According to GGA-PBEsol, Al8N2P4SbAs (Amm2) (uniaxially strained by -1.5% along [001]) has an average volume per atom of 18.3 Å3/atom.
According to PET-OMat-S (machine-learned potential), CrMn2Co (Fm-3m) has an average volume per atom of 12.0 Å3/atom.
According to HSE, Na6CrFeSi2C2O14 (Pm) (remark: not the ground state) has an average volume per atom of 11.6 Å3/atom.
At the vdW-DF2 level, ZrCoGa2 (Cmcm) shows an average volume per atom of 16.6 Å3/atom.
At the GGA-PBEsol level, alpha-MnMoO4-type CrVO4 (under 4.5 GPa pressure) shows an average volume per atom of 11.2 Å3/atom. Experiment gives CrVO4 (C2/m) at ambient pressure a volume of 11.66 Å³/atom (293 K, diffraction).
According to HSE, Ba3PbO4 (Cmmm) has an average volume per atom of 20.2 Å3/atom.
According to PET-OMat-S (machine-learned potential), ordered Cd0.75Hg0.25Te (Pmm2) has an average volume per atom of 36.5 Å3/atom.
At the r²SCAN+D3(BJ) level, HfPt2S2Se4 (P3m1) shows an average volume per atom of 21.8 Å3/atom.
According to r²SCAN+rVV10, ZrSnPt3Se10 (P3m1) has an average volume per atom of 22.9 Å3/atom.
According to PET-OMAD-S+D3(BJ) (machine-learned potential), InGaMgO4 (R3m) (+1.6% biaxial strain in the (0001) plane) has an average volume per atom of 11.7 Å3/atom.
At the DFT-LDA level, TlCdCrI6 (P312) shows an average volume per atom of 35.7 Å3/atom.
According to PET-OMat-S (machine-learned potential), TaNbPd (P4/nmm) ((001) plane strained biaxially by -1.5%) has an average volume per atom of 17.0 Å3/atom.
According to r²SCAN, chalcopyrite AgAlSe2 (I-42d) (-0.5% uniaxial strain along [001]) has an average volume per atom of 24.5 Å3/atom. In the lab, unstrained AgAlSe2 (I-42d) shows a volume of 23.83 Å³/atom (diffraction).
According to MACE-MPA-0 (machine-learned potential), CdZn2STe2 (C222) (-1% biaxial strain in the (001) plane) has an average volume per atom of 25.0 Å3/atom.
According to r²SCAN+rVV10, ordered MoSe1.5Te0.5 (P3m1) has an average volume per atom of 21.9 Å3/atom.
According to r²SCAN+rVV10, CoMn (Pnma) has an average volume per atom of 10.0 Å3/atom.
According to GGA-PBEsol, Ta2W3CrN6 (C2/m) has an average volume per atom of 9.9 Å3/atom.
According to r²SCAN+D3(BJ), C10F8 (P2_1/c) has an average volume per atom of 12.0 Å3/atom. Experiment gives it a volume of 11.76 Å³/atom (100 K, diffraction).
According to LAK, low quartz (SiO2) has an average volume per atom of 12.5 Å3/atom. Experiment gives SiO2 (P3221) a volume of 12.56 Å³/atom (298 K, diffraction).
At the r²SCAN level, Cd4ZnHgS6 (P1) shows an average volume per atom of 24.5 Å3/atom.
At the r²SCAN level, PdAu5In2 (Pmm2) shows an average volume per atom of 18.0 Å3/atom.
According to DFT-LDA, Sr2TeI2 (R-3m) has an average volume per atom of 38.6 Å3/atom.
At the MACE-MPA-0 (machine-learned potential) level, V3Fe4Ga (Pmmm) shows an average volume per atom of 11.9 Å3/atom.
According to rigid-ion Morse (force field), TiSiO4 (Pmmm) has an average volume per atom of 9.4 Å3/atom.
At the SOGGA level, Rb3CrTe4 (I-43m) shows an average volume per atom of 38.8 Å3/atom.
At the r²SCAN level, SrNiGe2 (Cmcm) shows an average volume per atom of 19.7 Å3/atom.
According to SevenNet-0 (machine-learned potential), ordered PbS0.5Se0.25Te0.25 (R-3m) (ordered, space group R-3m, 40% unlike pairs) has an average volume per atom of 29.9 Å3/atom.
According to r²SCAN, Sr4PdCuZn2 (P-6m2) has an average volume per atom of 33.3 Å3/atom.
At the AM05 level, Zr2GeC MAX phase shows an average volume per atom of 16.1 Å3/atom.
According to r²SCAN, La4Pd3Rh (P-1) (ordered, space group P1, 50% unlike pairs) has an average volume per atom of 25.1 Å3/atom.
At the r²SCAN level, LaFeGa5 (P4/mmm) (remark: not the ground state; doubtful) shows an average volume per atom of 18.6 Å3/atom.
According to HSE, SrCaIrPtSn4 (Amm2) (+0.5% biaxial strain in the (001) plane) has an average volume per atom of 23.6 Å3/atom.